Computed values

rutile-type CoF2
functional: PBE
mean atomic volume: 12.0 Å^3/atom
measured: volume 11.68 Å³/atom (293 K, diffraction)

trigonal ordered Mg0.375Zn0.625O (P3m1, no. 156), ordered P3m1 structure with 38% unlike-atom pairs
functional: PBEsol
mean atomic volume: 11.8 Å^3/atom

tetragonal Hf2NbO8Ti (P-4m2, no. 115)
functional: PBEsol
mean atomic volume: 10.4 Å^3/atom

CsBiSeTe (Pmm2)
functional: PBE
mean atomic volume: 51.6 Å^3/atom